Simulation summary

We ran DFT (PBEsol) on tetragonal CGe4Si5 (I-4m2) and found that its frequency of the lowest Γ-point optical mode (negative values denote imaginary frequencies) is 72.50 1/cm. When rhombohedral BaGe2I6 (R-3m) is calculated with HISS, the calculated band gap is 2.7 eV. We ran DFT (PBEsol) on orthorhombic CsPSSe2 (Immm) and found that its formation energy is -0.6 eV atom⁻¹. When PtNO2F6 (Cmmm) (at 1 GPa) is calculated with rVV10, the net spin moment is 0.1 μB/atom. We ran r2SCAN meta-GGA on MgZn3SeS2Te (Amm2) and found that its static k value is 9. When CdSnZn2Te4 (I-4) (-1.5% uniaxial strain along [001]) is calculated with r²SCANh, the calculated direct gap Eg,dir is 1.966 eV, the strain energy is 0.394 meV per atom and the σ (uniaxial, tension positive) is -0.243 GPa. When orthorhombic LaPt2Y (Amm2) is calculated with DFT (PBEsol) (remark: without LO-TO splitting), the maximum zone-center phonon frequency (no LO-TO splitting) is 154 1/cm. When orthorhombic CCo2 (Pnnm) ((001)-plane biaxial strain: -1.5%) is calculated with HSE06 hybrid DFT, the average DOS within approximately ±0.2 eV of the Fermi level is 0.451 states/eV per atom, the strain energy is 6.022 meV per atom and the mean in-plane stress σ∥ (positive = tensile) is -7.512 GPa. We ran AM05 on tetragonal Cd4S5Sn (I4/mmm) and found that its volume per atom is 21 Å³ per atom. When cubic O6Ra2SeZn (Fm-3m) is calculated with r2SCAN meta-GGA, the frequency of the lowest Γ-point optical mode (negative values denote imaginary frequencies) is 59.59 1/cm. When hcp Al (P63/mmc) (under uniaxial strain of +1.6% in the [0001] direction, other dimensions fixed) is calculated with HSE06 hybrid DFT, the frequency of the lowest Γ-point optical mode (negative values denote imaginary frequencies) is 133.1 1/cm. We ran DFT (PBEsol) on rhombohedral AlBiFeLaO6 (R3) (remark: not the ground state) and found that its volume per atom is 11 Å³ per atom. We ran r2SCAN meta-GGA on Ba2CaB2Se4S2 (P-1) (remark: doubtful) and found that its electron band mass is 0.95 m₀. When hexagonal Co6MgP4 (P-6m2) is calculated with r2SCAN meta-GGA, the formation energy is -0.5 eV atom⁻¹. We ran r2SCAN meta-GGA on YNbO4 (P2/c) (at 2.5 GPa) and found that its volume per atom is 12 Å³ per atom. Experimentally, YNbO4 (C2/c) at ambient pressure has a volume of 12.36 Å³/atom (diffraction). When orthorhombic Al2As3Ga (Immm) is calculated with PET-OMAD-S (machine-learned potential), the frequency of the lowest Γ-point optical mode (negative values denote imaginary frequencies) is 67.51 1/cm. When rhombohedral Ge2SeTe (R3m) is calculated with rev-vdW-DF2 (remark: doubtful: the gap is so narrow that the bands may be inverted), the electron band mass is 0.21 m₀. We ran MACE-MPA-0 (machine-learned potential) on cubic LiPtSiY (F-43m) and found that its GH is 33.91 GPa, its modulus of elasticity (Hill average) is 92.55 GPa, its C11 is 152.2 GPa, its C12 is 94.72 GPa, its C44 is 37.89 GPa and its Poisson's ratio from the Hill-averaged bulk and shear moduli is 0.364. When tetragonal MoTaWZr (P4mm) is calculated with DFT (PBEsol), the formation energy is 0.0 eV atom⁻¹. When tetragonal CoCrPt2 (P4/mmm) is calculated with MS-PBEl, the average DOS within approximately ±0.2 eV of the Fermi level is 0.876 states/eV per atom, the mean Fermi speed is 3.406 10⁵ m/s, the spin polarisation in the vicinity of the Fermi level is 31.84 % and the maximum local spin moment is 2.681 Bohr magnetons. When A15 Mo3Sn ((001)-plane biaxial strain: -2%) is calculated with HISS, the calculated band gap is 0.0 eV. When tetragonal CsF2 (I4/mmm) is calculated with r2SCAN meta-GGA, the volume per atom is 21 Å³ per atom. We ran HSE06+BSE on monoclinic In2O7Ti2 (C2/m) (-3% biaxial strain in (001), no Poisson relaxation) and found that its binding energy of the lowest Q = 0 exciton is 0.723 eV, its lowest optically allowed excitonic transition energy is 4.368 eV and its n at 589 nm including e–h interaction is 2.141. When TiMoSi (Fmmm) (on the lattice of ZrMoSi) is calculated with HSE06 hybrid DFT, the average DOS within approximately ±0.2 eV of the Fermi level is 0.759 states/eV per atom.